DFT results

Formula	Space group	experimental value	Theory	Volume [Å³ per atom]
Sr3Hf2O7	Cmcm, orthorhombic	-	r²SCAN	14.6
IrAl2Si2	C2/m	-	GGA-PBEsol	15.4
CsCu3TiSe4	P2, monoclinic	-	r2SCAN+rVV10	26.5
La3AlTe6	Cmc21, orthorhombic	-	r²SCAN	36.5
RbSr(CO3)F	P-6m2, hexagonal	volume = 16.65 Å³/atom (293 K, diffraction)	rev-vdW-DF2	16.6
AgCuZnSnTe4	I-4, tetragonal	-	r2SCAN+rVV10	29.9
CaSn2O3	Pnma	-	r²SCAN	18.6
Zr2TlIn	P4/mmm, tetragonal	-	r²SCAN	22.2
BaMg3Hg2	C2/m, monoclinic	-	r²SCAN	27.3
Al2Si2O7	C2/c, monoclinic	-	r²SCAN	10.5
germanium(IV) sulfate	C2/c, monoclinic	-	r2SCAN+rVV10	12.8
MnCoCuGe2	P3m1, trigonal	-	r²SCAN	14.1